Calculated properties

* Mo$_{4}$SSe$_{7}$ in P3m1, #156: HSE06 hybrid DFT computed largest spacing between adjacent energy levels near the Fermi level 1.120 eV, computed energy gap between occupied and unoccupied states 1.120 eV
* Cd$_{3}$ZnSe$_{4}$ in P-43m, #215, neutral interstitial H atom ($\mathrm{H_{i}}$), 32 atoms per supercell: r2SCAN meta-GGA computed largest spacing between adjacent energy levels near the Fermi level 1.161 eV, computed energy gap between occupied and unoccupied states 0.000 eV
* Al2AsSb in R3m: DFT (PBE) computed largest spacing between adjacent energy levels near the Fermi level 0.363 eV, computed energy gap between occupied and unoccupied states 0.363 eV
* GaInAs$_{2}$ in P3m1, #156: HSE06 hybrid DFT computed largest spacing between adjacent energy levels near the Fermi level 0.548 eV, computed energy gap between occupied and unoccupied states 0.548 eV; vs experiment: Ga0.5In0.5As (alloy, F-43m): band gap 0.72 eV (polycrystal, 300 K, direct, n = 5e16 to 2.5e18 cm-3, photoconductivity)
* SnC in P6$_{3}$mc, #186, Ga-for-Sn substitution ($\mathrm{Ga_{Sn}}$) (site 1 of 3), 4.17% Ga-doped: r2SCAN meta-GGA computed largest spacing between adjacent energy levels near the Fermi level 1.021 eV, computed energy gap between occupied and unoccupied states 0.000 eV
* SnTiHf$_{2}$O$_{8}$ in Immm, #71, neutral missing O atom ($\mathrm{v_{O}}$) (next to 1 Hf, 1 Sn and 1 Ti), 24 atoms per supercell: HSE06 hybrid DFT computed largest spacing between adjacent energy levels near the Fermi level 2.287 eV, computed energy gap between occupied and unoccupied states 2.287 eV
* Al4PAsSb2 in R3m: HSE06 hybrid DFT computed largest spacing between adjacent energy levels near the Fermi level 1.108 eV, computed energy gap between occupied and unoccupied states 1.108 eV
* WCaBa$_{2}$O$_{6}$ in I4/m, #87: DFT-LDA computed largest spacing between adjacent energy levels near the Fermi level 2.764 eV, computed energy gap between occupied and unoccupied states 2.764 eV; vs experiment: optical gap 3.6 eV (at room temperature, from the onset of optical absorption)
* wurtzite AlP in P6$_{3}$mc, #186, neutral native P interstitial ($\mathrm{P_{i}}$), 36 atoms per supercell: HSE06 hybrid DFT (remark: doubtful) computed largest spacing between adjacent energy levels near the Fermi level 0.796 eV, total spin magnetic moment of the cell 1 μ_B; vs experiment: undoped AlP (F-43m): band gap 2.45 eV (300 K, indirect)
* WSeS in P-1, #2, Bi-for-Se substitution ($\mathrm{Bi_{Se}}$) (site 1 of 2), 1 out of 8: HSE06 hybrid DFT computed largest spacing between adjacent energy levels near the Fermi level 0.917 eV, computed energy gap between occupied and unoccupied states 0.000 eV; vs experiment: WSeS (P3m1): optical gap 1.89 eV (film, 1 layer, 4 K, reflectance contrast and photoluminescence)
* MgMnF4 in Cmmm, neutral F vacancy (next to 1 Mg and 2 Mn), 24-atom cell: HSE06 hybrid DFT (remark: doubtful) computed largest spacing between adjacent energy levels near the Fermi level 2.260 eV
* LiZnPS4 in I-4, Sn substituting for P, 1 in 5: HSE06 hybrid DFT computed largest spacing between adjacent energy levels near the Fermi level 3.784 eV, computed energy gap between occupied and unoccupied states 0.000 eV, total spin magnetic moment of the cell 0.984 μ_B, largest single-site spin moment (m$_{max}$) 0.091 μ_B; vs experiment: undoped LiZnPS4 (I-4): band gap 3.38 eV (powder, optical gap)
* PdPt3S4 in Fmmm: r2SCAN meta-GGA computed largest spacing between adjacent energy levels near the Fermi level 0.371 eV, computed energy gap between occupied and unoccupied states 0.371 eV
* ZrSiO4 in I41/amd, neutral O vacancy, 36-atom cell: HSE06@PBE computed largest spacing between adjacent energy levels near the Fermi level 4.019 eV, computed energy gap between occupied and unoccupied states 4.019 eV; vs experiment: undoped ZrSiO4 (body-centred tetragonal, I41/amd): band gap 6.5 eV (approximate experimental value)
* PbSe in I4/mmm, Au substituting for Pb, under +1% of biaxial strain in the (001) plane, 12.5% Au: DFT-LDA computed largest spacing between adjacent energy levels near the Fermi level 0.296 eV, computed energy gap between occupied and unoccupied states 0.000 eV; vs experiment: undoped PbSe (Fm-3m): band gap 0.26 eV (295 K, optical absorption edge)
* ZnMg$_{2}$O$_{3}$ in P-3m1, #164, neutral Mg on the Zn site ($\mathrm{Mg_{Zn}}$), 24 atoms per supercell: HSE06@PBE computed largest spacing between adjacent energy levels near the Fermi level 4.928 eV, computed energy gap between occupied and unoccupied states 4.928 eV
* Al$_{3}$AsSb$_{2}$ in Cm, #8, neutral missing Al atom ($\mathrm{v_{Al}}$) (next to 1 As and 3 Sb), 30 atoms per supercell: r2SCAN meta-GGA (remark: doubtful: the moment doesn't fit the electron count, so bands are partly filled on this k-mesh) computed largest spacing between adjacent energy levels near the Fermi level 0.804 eV, computed energy gap between occupied and unoccupied states 0.000 eV
* Ga$_{3}$AsN$_{2}$ in Cmc2$_{1}$, #36: HSE06@PBE computed largest spacing between adjacent energy levels near the Fermi level 2.287 eV, computed energy gap between occupied and unoccupied states 2.287 eV
* greenockite (CdS), P-for-S substitution ($\mathrm{P_{S}}$), 1 out of 18: DFT (PBEsol) computed largest spacing between adjacent energy levels near the Fermi level 0.910 eV, computed energy gap between occupied and unoccupied states 0.000 eV; vs experiment: undoped CdS (P63mc): band gap 2.42 eV
* AlGa$_{2}$As$_{3}$ in P3m1, #156, Te-for-As substitution ($\mathrm{Te_{As}}$) (next to 3 Al and 1 Ga), 1 out of 12: DFT (PBEsol) computed largest spacing between adjacent energy levels near the Fermi level 0.493 eV, computed energy gap between occupied and unoccupied states 0.000 eV
* SiGeO4 in Cmmm, In substituting for Ge, under -2.25% of biaxial strain in the (001) plane ({001} on the underlying tetragonal axes), 1 in 4: r2SCAN+D3(BJ) computed largest spacing between adjacent energy levels near the Fermi level 4.217 eV, computed energy gap between occupied and unoccupied states 0.000 eV
* delafossite CuInO2 in R-3m: TASK computed largest spacing between adjacent energy levels near the Fermi level 1.223 eV, computed energy gap between occupied and unoccupied states 1.223 eV
* Zn2SSe in P3m1, Mg substituting for Zn (next to 3 S and 1 Se), under +3% of biaxial strain in the (0001) plane, 1 in 18: HSE06@PBE computed largest spacing between adjacent energy levels near the Fermi level 2.505 eV, computed energy gap between occupied and unoccupied states 2.505 eV
* pyrite-type RuS2 in Pa-3: r2SCAN meta-GGA computed largest spacing between adjacent energy levels near the Fermi level 0.893 eV, computed energy gap between occupied and unoccupied states 0.893 eV; vs experiment: band gap 1.3 eV
* ZnCdS$_{2}$ in P3m1, #156, neutral missing S atom ($\mathrm{v_{S}}$) (next to 1 Cd and 3 Zn), 32 atoms per supercell: HSE06@PBE computed largest spacing between adjacent energy levels near the Fermi level 1.851 eV, computed energy gap between occupied and unoccupied states 1.851 eV
* SnGeBi$_{4}$Se$_{8}$, Pb-for-Bi substitution ($\mathrm{Pb_{Bi}}$) (site 3 of 4) in a sheet, 12.5% Pb-doped: HSE03 computed largest spacing between adjacent energy levels near the Fermi level 0.285 eV, computed energy gap between occupied and unoccupied states 0.000 eV, total spin magnetic moment of the cell 1 μ_B, largest single-site spin moment (m$_{max}$) 0.129 μ_B
* Al$_{4}$GaInAs$_{6}$ in P2, #3: PBE0 computed largest spacing between adjacent energy levels near the Fermi level 2.755 eV, computed energy gap between occupied and unoccupied states 2.755 eV
* NaRbH$_{2}$ in P4/mmm, #123: PBE0@PBE computed largest spacing between adjacent energy levels near the Fermi level 3.676 eV, computed energy gap between occupied and unoccupied states 3.676 eV
* Zn$_{2}$Li$_{2}$PAs in R3m, #160, neutral missing Li atom ($\mathrm{v_{Li}}$) (10-fold site), in-plane biaxial strain of +1.2%, (0001) orientation (pseudocubic {111}), 24-atom simulation cell: HSE06 hybrid DFT computed largest spacing between adjacent energy levels near the Fermi level 1.572 eV, computed energy gap between occupied and unoccupied states 0.000 eV
* Sn2AsPCl2 in Pm, S substituting for As, 25% S: DFT-LDA computed largest spacing between adjacent energy levels near the Fermi level 1.175 eV, computed energy gap between occupied and unoccupied states 0.000 eV
* CdZn3S4 in P-43m, neutral Zn-on-Cd antisite, 32-atom cell: PBE0@PBE computed largest spacing between adjacent energy levels near the Fermi level 3.480 eV, computed energy gap between occupied and unoccupied states 3.480 eV; vs experiment: Cd0.25Zn0.75S (alloy, P63mc): band gap 3.2 eV (film, optical absorption)
* Ti$_{3}$HfO$_{8}$ in P2, #3, neutral missing Ti atom ($\mathrm{v_{Ti}}$) (site 1 of 3), 24 atoms per supercell: HSE06 hybrid DFT computed largest spacing between adjacent energy levels near the Fermi level 1.918 eV, computed energy gap between occupied and unoccupied states 0.757 eV, total spin magnetic moment of the cell 2.001 μ_B, largest single-site spin moment (m$_{max}$) 0.710 μ_B